First-principles data

Within r²SCAN+rVV10, CdBe2Te3 (P42/mnm) is found to have a formation energy of -0.4 eV atom⁻¹.
Within r²SCAN+rVV10, GaAs3 (Pm, #6) (without spin polarization) is found to have a formation energy of -0.1 eV atom⁻¹.
SrCu9Au4 (P-31m, #162) was studied in DFT-r2SCAN, where its formation energy equals -0.1 eV atom⁻¹.
TlSe-type In0.5Ga0.5Te was studied in r²SCAN+rVV10, where its formation energy equals -0.3 eV atom⁻¹.
Within DFT-r2SCAN, BaSi2 (barium disilicide) (P63/mmc, #194) is found to have a formation energy of -0.4 eV atom⁻¹. As measured, BaSi2 (Pnma) has a formation enthalpy of -140 kJ/mol (powder, Knudsen effusion vapour pressures).
Within HSE06+D3, CuWTe2Cl (P3m1, #156) is found to have a formation energy of -0.3 eV atom⁻¹.
Within r²SCAN+U+rVV10, V2BrClF4 (P2/m) is found to have a formation energy of -2.5 eV atom⁻¹.
W2Si3O12 (P321) was studied in DFT-r2SCAN, where its formation energy equals -2.7 eV atom⁻¹.
Within r²SCAN+rVV10, Ba3SnS (Pnma, #62) is found to have a formation energy of -1.4 eV atom⁻¹.
HgVO3 (P-1, #2) was studied in HSEsol, where its formation energy equals -1.8 eV atom⁻¹.
Within DFT-HSE06, CuAlGeSiAs4 (I-4, #82) is found to have a formation energy of -0.2 eV atom⁻¹.
ordered Ga0.25Al0.75As (P-43m, #215) was studied in r²SCAN+rVV10, where its formation energy equals -0.6 eV atom⁻¹.
Within HSE06+D3, ZnBeTe2 (I-42d, #122) is found to have a formation energy of -0.5 eV atom⁻¹.
Within DFT-r2SCAN, Hf3CN (R-3) is found to have a formation energy of -1.2 eV atom⁻¹.
Within HSE06+D3, Sn(BF4)2 (tin(II) tetrafluoroborate) (Fm-3m, #225) is found to have a formation energy of -2.8 eV atom⁻¹.
PtGe2S (P21/c) was studied in DFT-r2SCAN, where its formation energy equals -0.4 eV atom⁻¹.
LiTl2MoF6 (Fm-3m, #225) was studied in r²SCAN+U, where its formation energy equals -2.6 eV atom⁻¹.
La4IrO7 (C2/m) was studied in DFT-r2SCAN, where its formation energy equals -3.1 eV atom⁻¹.
BiSc5Se4 (Immm) was studied in DFT-r2SCAN, where its formation energy equals -1.6 eV atom⁻¹.
ScHfN2 (P-3m1, #164) (without spin polarization) was studied in DFT-r2SCAN, where its formation energy equals -2.1 eV atom⁻¹.
Within DFT-r2SCAN, Y2AlTeSeBr3Cl2 (C2/c, #15) is found to have a formation energy of -1.9 eV atom⁻¹.
Ti(SeO3)2 (P21/c, #14) was studied in r²SCAN+rVV10, where its formation energy equals -1.7 eV atom⁻¹.
Within r²SCAN+rVV10, Ba6ZrO8 (Fm-3m, #225) is found to have a formation energy of -3.0 eV atom⁻¹.
Within DFT-r2SCAN, Tl2CdSnTe4 (I-42m, #121) is found to have a formation energy of -0.4 eV atom⁻¹.
Within DFT-r2SCAN, cubic titanium carbide is found to have a formation energy of -1.0 eV atom⁻¹. In experiments on it, the formation enthalpy is -184.1 kJ/mol (298.15 K, oxygen bomb calorimetry).
Within r²SCANh, BIBO (bismuth triborate) is found to have a formation energy of -2.3 eV atom⁻¹.
Ti7B10N2 (P-6m2, #187) was studied in DFT-r2SCAN, where its formation energy equals -1.3 eV atom⁻¹.
Within DFT-r2SCAN, YGa2N3 (Cmc21, #36) is found to have a formation energy of -1.0 eV atom⁻¹.
Within r²SCAN+U, Sr7Mn4O15 (I4/mmm) is found to have a formation energy of -2.7 eV atom⁻¹.
Mg4TiO5 (P2/c, #13) was studied in r²SCAN+U, where its formation energy equals -2.9 eV atom⁻¹.
Within DFT-r2SCAN, AlN (aluminum nitride) (R-3c, #167) is found to have a formation energy of -1.0 eV atom⁻¹. Measurements on AlN (hexagonal, P63mc) find a formation enthalpy of -318.2 kJ/mol.
Mo3AlGe3Si2 (C2, #5) was studied in DFT-r2SCAN, where its formation energy equals -0.3 eV atom⁻¹.